First-principles data

| Compound | Symmetry | System | measured | Theory | Remark | Result |
|---|---|---|---|---|---|---|
| CdHgSSe(11$\bar{2}$0) surface | R3m, no. 160 | 8.5 Å thin film | - | HSE03 | - | calculated energy gap 1.70 eV |
| Bi$_2$Sb$_2$SeTe$_5$ | Pm, no. 6 | 2D slab, 2 monolayers | - | r2SCAN+D3(BJ) | - | cleavage energy 0.31 J m-2 |
| CGeSiSn(11$\bar{2}$0) surface | P3m1, no. 156 | 3.7 Å thin film | - | PBE | doubtful: it includes the strain energy of another functional's geometry | surface energy σ 0.75 J m-2 |
| indium monotelluride | - | 2D slab | - | RPBE | - | ionization potential (IP) 5.28 eV |
| AlN$_4$Sc$_3$ | P$\bar{4}$3m, no. 215 | point defect V$_{N}^{0}$, 32-atom simulation cell, with respect to the elemental phases | - | PET-OMat-S+D3(BJ) (machine-learned potential) | - | defect formation energy 3.59 eV |
| Ge$_4$Si$_3$Sn | I$\bar{4}$2m, no. 121 | - | - | r2SCAN | - | unit cell dimension a 5.686 Å; lattice parameter c 11.35 Å; theoretical density 4.468 g/cc; average nearest-neighbor distance ⟨d$_{NN}$⟩ 2.429 Å; average distance from Si to its 4 nearest neighbors 2.416 Å |
| Hg$_3$STe$_2$(11$\bar{2}$0) surface | P3m1, no. 156 | 4.5 Å thin film | - | PBEsol | - | average nearest-neighbor distance ⟨d$_{NN}$⟩ 2.614 Å; film thickness (nucleus to nucleus) 3.010 Å; shortest interatomic distance 2.464 Å |
| HZO | Pc, no. 7 | - | - | SCAN | doubtful: it includes the strain energy of another functional's geometry | enthalpy of formation -3.87 eV atom⁻¹ |
| HfNbTi2O8 | P1 | neutral Ti interstitial, 36-atom cell | - | r2SCAN | - | electronic density of states near the Fermi level (within about 0.4 eV) 0.350 states/eV per atom |
| K3AgCrSeO8 | P3m1 | - | - | PBE+U | doubtful: it includes the strain energy of another functional's geometry | energy of mixing ΔE$_{mix}$ (reference states: K$_3$AgCr$_2$O$_8$ and K$_3$AgSe$_2$O$_8$, both in space group P$\bar{3}$m1) -0.581 meV atom⁻¹ |
| WZ indium phosphide(10$\bar{1}$0) surface | - | 3.6 Å thin film | InP (F-43m): surface energy = 0.86 J/m² ((110) face, fracture surface energy) | LDA | - | surface energy σ 0.60 J m-2 |
| CHfN$_2$Zr$_2$(001) surface | Immm, no. 71 | 14.7 Å thin film | - | PBE | - | calculated energy gap 0.00 eV |
| Li$_3$N$_4$NaNbSc | Pm, no. 6 | - | - | PBEsol | - | average distance from Li to its 7 nearest neighbors 2.412 Å; average distance from Na to its 7 nearest neighbors 2.484 Å |
| GeCSi6 | R3 | - | - | GFN1-xTB (tight binding) | - | mean atomic volume 17.7 Å3/atom |
| Al$_3$Ga$_2$InN$_6$(010) surface | Cm, no. 8 | 14.4 Å thin film | - | PBEsol | - | average nearest-neighbor distance ⟨d$_{NN}$⟩ 1.893 Å; film thickness (nucleus to nucleus) 13.25 Å; shortest interatomic distance 1.787 Å |
| D019 Fe$_3$Ga(0001) surface | - | 6.2 Å thin film | - | r2SCAN | - | electronic density of states near the Fermi level (within about 0.2 eV) 0.849 states/eV per atom; spin polarization P close to the Fermi level -62.66 %; maximum site-projected spin moment 2.752 μB |
| CoMo$_3$Ru$_3$(11$\bar{2}$0) surface | R3m, no. 160 | 4.0 Å thin film | - | PBEsol | - | surface energy σ 2.82 J m-2 |
| HfO$_6$Pb$_2$Ti | P4mm, no. 99 | - | - | HSE06 | - | calculated widest band gap in the vicinity of the Fermi level 3.512 eV; calculated energy gap between occupied and unoccupied states 3.512 eV |
| MoNTa(100) surface | P4/nmm, no. 129 | 7.7 Å thin film | - | PET-MAD-S 1.6 (machine-learned potential) | - | surface energy σ 3.39 J m-2 |
| SiMoN2 | P3m1 | - | - | PBE | - | unit cell dimension a 2.895 Å; lattice parameter c 5.825 Å |
| NbS$_4$Sn | P2/m, no. 10 | 2D slab, 3 monolayers | - | r2SCAN+D3(BJ)-ATM | - | cleavage energy 0.29 J m-2 |
| Ge2ZrTiO8 | P2 | - | - | PBE | - | average distance from Ge to its 6 nearest neighbors 1.939 Å |
| Cd3ZnS2Se2 | R3m | (11-20) surface, 4.1 Å film | - | PBEsol | - | surface energy σ 0.28 J m-2 |
| ZrTi5N6 | P-3m1 | neutral Ti vacancy (site 1 of 3), 48-atom cell, from the pure elements | - | PET-OMAD-S (machine-learned potential) | - | defect formation energy 4.06 eV |
| TiMoAl10 | P312 | neutral Ti-on-Al antisite (site 4 of 5), 36-atom cell, from the pure elements | - | PBE | - | defect formation energy -0.75 eV |
| Hf$_2$S$_4$Te$_2$Zr | C2/m, no. 12 | 2D slab, layer count 1 | - | r2SCAN+D3(BJ) | - | m$_e$* 0.45 mₑ |
| Li$_2$NbO$_6$Ta | R3, no. 146 | - | - | PBEsol | - | mean atomic volume 10.5 Å3/atom |
| Hf$_2$O$_8$TiV | P$\bar{1}$, no. 2 | - | - | PBEsol | - | mean atomic volume 11.2 Å3/atom |
| HInO2 | Pmn21 | (100) surface, 4.9 Å film | - | PBEsol | - | electron affinity (EA) 4.57 eV |
| Ge$_2$MoSi$_4$W$_2$ | Fmm2, no. 42 | point defect Ge$_{Si}^{0}$ (next to 4 Ge, 1 Mo, 1 Si and 4 W), periodic cell with 27 atoms | - | LDA | - | electronic density of states near the Fermi level (within about 0.4 eV) 0.174 states/eV per atom |
| NaNbO3 | R3c | (11-20) surface, 11.0 Å film | - | PBE | - | ionization potential (IP) 6.26 eV |
| MgO$_2$Zn | P3m1, no. 156 | point defect V$_{O}^{0}$ (next to 4 Mg), periodic cell with 32 atoms | MgO2Zn (alloy, P63mc): band gap = 4.5 eV (film) | HSEsol | - | calculated widest band gap in the vicinity of the Fermi level 1.235 eV; calculated energy gap between occupied and unoccupied states 1.235 eV |